Computed values

When Sr2FeWO6 (P21/c) is measured, the volume is 12.57 Å³/atom (diffraction). PET-OMat-S (machine-learned potential) gives Sr2FeWO6 (strontium iron tungstate) in Fm-3m a volume per atom of 13.0 Å³ per atom. HSE06 gives Sr4GeTeI2 in P2/m a CBM effective mass of 0.37 m_e.